First-principles data

formula  symmetry  case  lab value  method  remark  volume [Å³ per atom]
zinc-blende magnesium selenide  F4̄3m  under biaxial strain of -3% in the (001) plane  -  LDA  -  24.8
MgCaC₂N₄  R3̄m  -  -  WC  -  12.7
CS2  P63/mmc  at 1.5 GPa  -  rVV10  -  13.9
kyanite (Al₂SiO₅)  -  -1.5% uniaxial deformation along [010]  unstrained Al2SiO5 (P-1): volume 9.19 Å³/atom (diffraction)  PBEsol  -  9.2
Co2PtAl4  R3m  R3m order with 75% unlike pairs  -  PBEsol  -  13.5
Zn₃Hg₂MgS₆  Pmm2  under an applied pressure of 2 GPa  -  r2SCAN+D4  -  21.2
LaCoIrAsP  C222  -  -  PET-OMat-S (machine-learned potential)  -  18.0
TiHfC  R3m  -  -  PBEsol  -  14.6
Ag₂MgGeSe₄  I4̄2m  -  -  N12  -  25.5
CuCo₃Se₄S₄  C2/m  -  -  r2SCAN  -  17.1
Bi₂Sc₂Cs₂S  I4/mmm  -  -  r2SCAN+rVV10  -  34.5
NiTa₂Si₃  Fmmm  -  -  r2SCAN  -  14.2
Ca₂Ba₂Sb₂Se  I4/mmm  -  -  HSE06  -  37.2
VTaSi₂As₂  P4mm  under biaxial strain of +2.4% in the (110) plane  -  r2SCAN  -  15.8
orthorhombic silicon disulfide  Ibam  -  volume 24.96 Å³/atom (diffraction)  HSE06+D3  -  26.1
CSe₂ (carbon diselenide)  P4₂/mnm  under an applied pressure of 0.5 GPa  -  r2SCAN+D4  -  28.8
ZnSnEu₃Te₅  R3m  under an applied pressure of 0.5 GPa  -  PET-OMat-S (machine-learned potential)  -  32.3
Au₃Ta  Pmmn  -  -  HSE06  -  17.2
C₁₆H₁₄IN₃O₂  P1  -  volume 10.90 Å³/atom (293 K, diffraction)  rVV10  doubtful: the cell isn't fully relaxed  10.4
Al₄CuCoTi₂  R3̄m  under biaxial strain of +1% in the (112̄0) plane  -  SevenNet-l3i5 (machine-learned potential)  -  14.1
BaSrCo4P8  P4/mmm  -  -  LDA  -  16.2
Cd2PtO4  Cmmm  -  -  WC  -  14.0
AlCo₂Nb  P4/mmm  -  -  OFR2  -  12.4
NiW₂Ta₃  Cmmm  -  -  MACE-MPA-0 (machine-learned potential)  -  16.3
NiBaCl₆  R3̄m  -  -  PET-OMAD-S (machine-learned potential)  -  23.3
In₂Ir  Fddd  -0.75% uniaxial deformation along [100]  -  r2SCAN  -  19.9
SnAuAg₄Sb₂  P4̄m2  -  -  PBEsol  -  19.9
Co2Pt2Ni3Al7  P4/mmm  +2% biaxial strain in the (001) plane  -  SevenNet-0 (machine-learned potential)  -  12.8
CrNb₂Ti₂N₅  R3̄m  R3̄m ordering, 29% unlike pairs  -  MACE-MPA-0 (machine-learned potential)  -  9.9
CoNiInSb  Pmma  -3% biaxial strain in the (100) plane  -  PBEsol  -  16.4
CdLi₂SiTe₄  I4̄2m  -2.25% uniaxial deformation along [001]  -  PBEsol  -  29.4
PbSi₃C₂Ge₂  P4̄m2  -  -  r2SCAN  -  16.8